First-principles data

We ran r²SCAN on CaAl2ThO6 (space group P21/m) and found that its atomic volume is 10.5 A^3/atom. We ran r2SCAN+rVV10 on AgSn4Te4I (space group P3m1) and found that its atomic volume is 32.6 A^3/atom. When Pb₄Al₂O₇ (space group P-3m1) is calculated with r²SCAN, the atomic volume is 15.9 A^3/atom. When YOs3B2 (space group P6/mmm) is calculated with r²SCAN, the atomic volume is 13.3 A^3/atom. We ran GGA-PBE on Fe₃Si (space group Pm-3m) and found that its atomic volume is 11.4 A^3/atom. Experiment gives Fe3Si (Fm-3m) a volume of 11.24 Å³/atom (diffraction). We ran r²SCAN on Ac₂MgGeO₆ (space group Fm-3m) and found that its atomic volume is 12.2 A^3/atom. When ThIrGa (space group P-62m) is calculated with r²SCAN, the atomic volume is 20.6 A^3/atom. When LaIr₂Ge₂ (space group I4/mmm) is calculated with r²SCAN, the atomic volume is 18.8 A^3/atom. When Ni₃Be₂Si₄ (space group I-4m2) is calculated with r²SCAN, the atomic volume is 12.2 A^3/atom. We ran r²SCAN on NbOCl3·H2O (space group P21/m) and found that its atomic volume is 19.1 A^3/atom. When Ba₃La₂Ge₃ (space group P6₃/mcm) is calculated with r²SCAN, the atomic volume is 35.3 A^3/atom. When SrPd₂Cd₂ (space group I4/mmm) is calculated with r²SCAN, the atomic volume is 23.5 A^3/atom. When NaBaRhH₆ (space group F-43m) is calculated with r²SCAN, the atomic volume is 13.1 A^3/atom. We ran r²SCAN on Hg2Zn2(SO4)3 (space group C2/c) and found that its atomic volume is 13.7 A^3/atom. When Ta3N4 (space group Pm-3m) is calculated with GGA-PBE, the atomic volume is 11.3 A^3/atom. When LuBiMoO₆ (space group Pca2₁) is calculated with GGA-PBEsol, the atomic volume is 13.2 A^3/atom.